- samarium sesquisulfide (Pnma, No. 62): DFT-LDA net magnetization 2.0 μB/atom
- VFeNiSi (I-4m2), at 16 GPa: DFT (PBE) net magnetization 0.0 μB/atom
- ordered In0.5Ga0.5Te (I4/mcm, No. 140), +1.2% biaxial strain in the (001) plane: DFT (PBEsol) (remark: without LO-TO splitting) highest optical phonon frequency at Γ 219 cm^-1
- ordered CdSe0.25Te0.75 (P3m1, No. 156): PET-OMAD-S (machine-learned potential) average volume per atom 33 A^3/atom
- Tl8V4Y (I4/mmm, No. 139): DFT (PBE) largest on-site spin moment 1.670 Bohr magnetons
- WMoTe4, sheet: HSE06@PBE ionization energy 4.9 eV
- O9Pb3Ti2Zr (Pmm2, No. 25), +2% biaxial strain in the (010) plane: r2SCAN meta-GGA average volume per atom 14 A^3/atom
- AsFHg2 (P-6m2, No. 187): DFT (PBE) a 4.591 angstrom, unit-cell parameter c 5.398 angstrom, mass per unit volume 8.345 g cm⁻³, ⟨dNN⟩ 2.650 angstrom, minimum first-shell distance around As 2.650 angstrom, first-shell As bond distance (max.) 2.699 angstrom
- cobalt monoxide (Cmc2_1, No. 36): DFT (PBEsol) average volume per atom 10 A^3/atom; vs measured: CoO (Fm-3m): volume 9.71 Å³/atom (diffraction)
- CO4Si (P6_3mc, No. 186): SevenNet-0+D3(BJ) (machine-learned potential) formation enthalpy -1.7 eV per atom
- GaAl3Sb4 (P-4m2), at 4 GPa: DFT-LDA a 4.240 angstrom, unit-cell parameter c 11.95 angstrom, mass per unit volume 4.932 g cm⁻³, ⟨dNN⟩ 2.591 angstrom, minimum first-shell distance around Sb 2.580 angstrom, first-shell Sb bond distance (max.) 2.598 angstrom
- tetragonal FeTe (P4/nmm): r²SCAN+rVV10 near-Fermi-level density of states (DOS, window half-width ≈ 0.2 eV) 0.578 states/eV per atom, ⟨vF⟩ 3.655 10⁵ m/s, spin polarisation near the Fermi level 18.15 %, largest on-site spin moment 2.697 Bohr magnetons; vs measured: ordered moment 2.3 μB (for Fe, approximate)
- cubic GeO3Ti: revPBE (remark: doubtful: it includes the strain energy of another functional's geometry) formation enthalpy -1.8 eV per atom
- FeNi3 (P2/m, No. 10): DFT (PBE) (remark: doubtful: it includes the strain energy of another functional's geometry) formation enthalpy 0.0 eV per atom
- Cs2NaBiCl6 (P4/mmm), at 8 GPa: DFT-LDA calculated electronic band gap 1.8 eV; vs measured: Cs2NaBiCl6 (Fm-3m) at ambient pressure: optical gap 3.1 eV (powder, diffuse reflectance)
- ordered In0.5Ga0.5Se (P4/mmm, No. 123): SCAN near-Fermi-level density of states (DOS, window half-width ≈ 0.2 eV) 0.372 states/eV per atom
- NOZr2 (R-3m, No. 166), at 7.5 GPa: DFT (PBEsol) near-Fermi-level density of states (DOS, window half-width ≈ 0.2 eV) 0.376 states/eV per atom, ⟨vF⟩ 7.644 10⁵ m/s
- GeIn2O7Si (Cm, No. 8), -1% uniaxial strain along [100]: PET-OMAD-S (machine-learned potential) average volume per atom 12 A^3/atom
- FeNi (R-3m, No. 166): DFT (PBEsol) net magnetization 1.6 μB/atom; vs measured: Fe0.5Ni0.5 (alloy, Fm-3m): saturation moment per atom 1.69 μB (experimental value quoted from Swartzendruber et al.)
- W3S5Se, sheet, +0.75% uniaxial strain along a shortest lattice vector: r2SCAN meta-GGA a 3.229 angstrom, lattice parameter b 16.61 angstrom, ⟨dNN⟩ 2.420 angstrom, height difference Δz between the highest and lowest atoms 3.290 angstrom, minimum first-shell distance around S 2.401 angstrom, first-shell S bond distance (max.) 2.420 angstrom
- half-Heusler MnNiSb, +2.4% uniaxial strain along [001]: DFT (PBEsol) average volume per atom 17 A^3/atom; vs measured: unstrained MnNiSb (F-43m): volume 17.23 Å³/atom (diffraction)
- InO4ScZn (R3m, No. 160), +1% biaxial strain in the (0001) plane: DFT (PBEsol) lowest Γ-point phonon frequency excluding acoustic modes (imaginary reported as negative) 79.04 cm^-1, average high-frequency dielectric constant 4.693, mean long-wavelength refractive index 2.166
- In2SiO5 (Pnma): SevenNet-0 (machine-learned potential) incompressibility 120 GPa
- SnGeSbGaTe5 (P3m1): rVV10 a 4.340 angstrom, unit-cell parameter c 17.18 angstrom, mass per unit volume 6.050 g cm⁻³, ⟨dNN⟩ 3.018 angstrom